First-principles data

Experiment gives CaVO3 (cubic perovskite, Pm-3m) at ambient pressure a = 3.76 Å. Experiment gives CaVO3 (perovskite type, Pnma) at ambient pressure a density of 4.291 g/cm³ (X-ray cell volume). At the GGA-PBE level, cubic CaVO3 (under 12 GPa pressure) shows an a-axis lattice constant of 3.733 Å, a mass per unit volume of 4.438 g/cm3, a mean NN distance of 2.021 Å, a minimum distance from V to its nearest neighbors of 1.867 Å, a maximum distance from V to its first-shell neighbors of 1.867 Å and a (V − V0)/V0 of -5.492 %.
According to r²SCAN, zinc-blende germanium carbide has a VRH Poisson's ratio of 0.166, an empirical-model Hv of 24.34 GPa, a speed of sound (longitudinal, polycrystalline) of 8.271 km/s, a transverse wave speed cT in a polycrystalline solid of 5.234 km/s and a Debye temperature derived from elastic moduli of 750.0 K.
According to TPSS, an atomically thin sheet of Hf2TiS6 has a valence band maximum below the vacuum level of 6.18 eV.
According to GGA-PBE, cotunnite-type strontium hydride (Pnma) (under biaxial strain of -2.4% in the (001) plane) has a min. optical phonon freq. at Γ (imag. as negative) of 76.80 cm^-1, a mean clamped-ion dielectric constant of 4.133 and a static refractive index n(0) averaged over directions of 2.033.
At the GGA-PBEsol level, sodium metasilicate (Cmc21) (under biaxial strain of -1% in the (010) plane) shows a conduction-band effective mass of 0.46 m0.
At the r²SCAN level, SiGeP2O (P21) shows a ΔHf of -0.65 eV atom⁻¹.
At the GGA-PBEsol level, ordered In0.25Ga0.25Sc0.5N (P3m1) (P3m1-type order, 20% pairs of dissimilar atoms) shows a calculated E_gap of 1.50 eV.
Experimentally, Ni3Fe (Pm-3m) has an ordered moment of 3.1 μB (single crystal, for Fe, 300 K, atomically ordered, neutron scattering). At the GGA-PBEsol level, awaruite (Ni3Fe) shows an average DOS within approximately ±0.2 eV of the Fermi level of 0.724 states/eV per atom, a spin polarization near the Fermi level of -59.13 % and a maximum atom-resolved spin moment of 2.928 μ_B.
At the LDA level, zirconium diselenide (P-3m1) (in the PtSe2 lattice) shows an average DOS within approximately ±0.2 eV of the Fermi level of 0.211 states/eV per atom and a mean Fermi speed of 4.191 10⁵ m/s.
At the HSE06@PBE level, ZnSnO2 (I4mm) shows a calculated E_gap of 1.96 eV.
In experiments on unstrained SiC (3C, F-43m), the smallest direct gap is 5.8 eV (X5v-X1c critical point transition, assigned with band calculation, reflectivity). According to HSE06@PBE, 6H-silicon carbide (P63mc) (under biaxial strain of +1.2% in the (11-20) plane) has a calculated minimum direct band gap of 4.112 eV.
According to revPBE+D3(BJ), In2AlAs2Sb (P3m1) has a calculated E_gap of 0.00 eV.
According to vdW-DF-C09, ordered Ta0.5Nb0.5N (P-6m2) (remark: without LO-TO splitting) has a top zone-centre optical mode of 663 cm^-1.
At the Stillinger-Weber (force field) level, a sheet of WS2 (+3% uniaxial strain along a shortest lattice vector) (remark: without LO-TO splitting) shows a top zone-centre optical mode of 486 cm^-1.
According to GGA-PBE, SrAl2HfO6 (R32) (remark: doubtful) has a direction-averaged hole mass mh (harmonic mean) of 1.984 m0.
According to HSE06@PBE, an atomically thin sheet of Hf4P2TeSe3Cl2 (remark: doubtful: the step to a band edge, which was taken from another method's bands, may not hold here) has a calculated E_gap of 0.31 eV.
According to GGA-PBEsol, Sc3BBi (Pm-3m) has a min. optical phonon freq. at Γ (imag. as negative) of 112.4 cm^-1.
According to GGA-PBEsol, Pt6GeSi2 (P31m) (under 8 GPa pressure) has an average DOS within approximately ±0.2 eV of the Fermi level of 0.177 states/eV per atom.
At the PBE+D2 level, MnNi2Sb (P42/mmc) (remark: not the ground state; doubtful: it includes the strain energy of another functional's geometry) shows an energy difference ΔE with respect to the Fm-3m ordered configuration of 153.6 meV atom⁻¹.
At the PET-OMat-S (machine-learned potential) level, rammelsbergite (nickel diarsenide) (Pnnm) (under uniaxial strain of +1.2% in the [010] direction) shows a min. optical phonon freq. at Γ (imag. as negative) of 124.0 cm^-1.
Experiment gives LaNi5 (P6/mmm) a volume of 14.46 Å³/atom (diffraction). According to CHGNet 0.3.0 (machine-learned potential), CaCu5-type lanthanum pentanickel has an average volume per atom of 14.2 A^3/atom.
At the HSEsol level, Sc3YIn2Ga3N9 (P31m) shows a calculated minimum direct band gap of 3.192 eV.
At the rSCAN level, NaIn3 (Pm-3m) (on the lattice of NaPb3) (remark: doubtful: the k-mesh, or the interpolation on it, may be too coarse) shows an average DOS within approximately ±0.2 eV of the Fermi level of 0.524 states/eV per atom.
At the SCAN level, Cu2CaO2 (I41/amd) (remark: doubtful: it includes the strain energy of another functional's geometry) shows a ΔHf of -1.58 eV atom⁻¹.
At the GGA-PBEsol level, Na2TaBiO6 (Fm-3m) (at 12 GPa) shows an average volume per atom of 12.3 A^3/atom.
Experiment gives CaMg2N2 (P-3m1) a band gap of 3.25 eV (powder, optical reflectance). According to r2SCAN+D4, calcium magnesium nitride (P-3m1) has a calculated minimum direct band gap of 2.821 eV.
According to MACE-MPA-0 (machine-learned potential), CoZnOS (P3m1) (+2.4% biaxial strain in the (0001) plane, other dimensions held) has an energy difference ΔE with respect to the unstrained lattice of 10.07 meV atom⁻¹ and a mean biaxial stress (tension positive) of 3.988 GPa.
In the lab, CdCl2 (R-3m) shows a band gap of 6.4 eV (single crystal, near-normal-incidence reflectance). At the HSE level, cadmium(II) chloride (R-3m) shows a calculated minimum direct band gap of 4.773 eV.
According to GGA-PBEsol, ordered In0.5Al0.5N (C2) has a direction-averaged hole mass mh (harmonic mean) of 0.332 m0.
According to MACE-MPA-0 (machine-learned potential), cubic perovskite BaMoO3 (Pm-3m) (+3% biaxial strain in the (110) plane, other dimensions held) has a min. optical phonon freq. at Γ (imag. as negative) of 73.85 cm^-1.
At the SCAN level, ZrGeO4 (R-3m) (remark: doubtful: it includes the strain energy of another functional's geometry) shows a ΔHf of -2.57 eV atom⁻¹.
At the HSE06@PBE level, Na3Ta2NbO9 (P-3m1) shows a calculated minimum direct band gap of 4.033 eV.